Within r2SCAN+rVV10, PbAlF5 [C2/m] is found to have a shear modulus of elasticity of 39 GPa and an E-modulus of 97 GPa.

Within r²SCAN, TiVAl5Si [P4/mmm, no. 123] is found to have a shear modulus of elasticity of 99 GPa and an E-modulus of 236 GPa.

TiBeGe [Pnma, no. 62] was studied in r²SCAN, where its shear modulus of elasticity equals 104 GPa and its E-modulus equals 248 GPa.

Cr5MnB4 [P4/m, no. 83] (spin-unpolarized) was studied in PBE, where its shear modulus of elasticity equals 200 GPa and its E-modulus equals 493 GPa.

Within PBE, EuNbN2 [R-3m, no. 166] is found to have a shear modulus of elasticity of 127 GPa and an E-modulus of 315 GPa.

Within r2SCAN+rVV10, cesium nitrate [R3m, no. 160] is found to have a shear modulus of elasticity of 6 GPa and an E-modulus of 17 GPa.

VRu2Rh [Cmcm, no. 63] (spin-unpolarized) was studied in r²SCAN, where its shear modulus of elasticity equals 131 GPa and its E-modulus equals 340 GPa.

Zr7Be2Te2 [Imm2, no. 44] was studied in r²SCAN, where its shear modulus of elasticity equals 54 GPa and its E-modulus equals 138 GPa.

Within r2SCAN+rVV10, In2Po2Te [R3m, no. 160] is found to have a shear modulus of elasticity of 10 GPa and an E-modulus of 27 GPa.

Within r²SCAN, CrBe2C2 [P6_3/mmc, no. 194] (spin-unpolarized) is found to have a shear modulus of elasticity of 218 GPa and an E-modulus of 512 GPa.

Within r2SCAN+rVV10, germanium telluride [Pnma, no. 62] is found to have a shear modulus of elasticity of 14 GPa and an E-modulus of 36 GPa. Measurements on GeTe (R3m) find a shear modulus of 20 GPa (resonant ultrasound spectroscopy at room temperature) and a Young's modulus of 50.9 GPa (resonant ultrasound spectroscopy at room temperature).

Within r2SCAN+rVV10, mercury telluride [Pm-3n, no. 223] is found to have a shear modulus of elasticity of 4 GPa and an E-modulus of 12 GPa. In the lab, HgTe (F-43m) shows a shear modulus of 14.7 GPa and a Young's modulus of 39.4 GPa (290 K, Hill average from single-crystal stiffnesses).

Within r2SCAN+rVV10, Ra7SrO8 [P4/mmm, no. 123] is found to have a shear modulus of elasticity of 35 GPa and an E-modulus of 90 GPa.

Within r²SCAN, TaCo3B2 [P6/mmm, no. 191] is found to have a shear modulus of elasticity of 181 GPa and an E-modulus of 453 GPa.

LaOsSi [P4/nmm] was studied in r²SCAN, where its shear modulus of elasticity equals 44 GPa and its E-modulus equals 110 GPa.

LiSr2Ni3 [P63/mmc] (no spin) was studied in r²SCAN, where its shear modulus of elasticity equals 17 GPa and its E-modulus equals 41 GPa.

LuCo4B4 [P4_2/nmc, no. 137] (spin-unpolarized) was studied in r²SCAN, where its shear modulus of elasticity equals 104 GPa and its E-modulus equals 275 GPa.

Within PBE, LiAl2B6 [P6/mmm, no. 191] is found to have a shear modulus of elasticity of 82 GPa and an E-modulus of 207 GPa.

Li2PdF6 [P-31m, no. 162] was studied in r2SCAN+rVV10, where its shear modulus of elasticity equals 16 GPa and its E-modulus equals 40 GPa.

rhombohedral cobalt hexafluorozirconate was studied in r2SCAN+U, where its shear modulus of elasticity equals 21.1 GPa and its E-modulus equals 39 GPa.

Within r²SCAN, GdPdZn [P-62m] is found to have a shear modulus of elasticity of 28 GPa and an E-modulus of 77 GPa.

Within PBE, CePd4In3 [P4/mmm] is found to have a shear modulus of elasticity of 16.8 GPa and an E-modulus of 48 GPa.

Within r²SCAN, L12 TiZn3 [Pm-3m, no. 221] (spin-unpolarized) is found to have a shear modulus of elasticity of 36 GPa and an E-modulus of 98 GPa.

Within r²SCAN, Sc4Ir7As6 [Im-3m, no. 229] is found to have a shear modulus of elasticity of 65 GPa and an E-modulus of 176 GPa.